First-principles data

Bi2Te3 [#8] by LDA → V/N 33.7 Å^3/atom [lab value: Bi2Te3 (R-3m): volume = 33.95 Å³/atom (diffraction)]
La4SnSe3 [#139], substitutional Sb impurity at the Sn site, substituted fraction x = 1/4 by r2SCAN → substitution energy -0.93 eV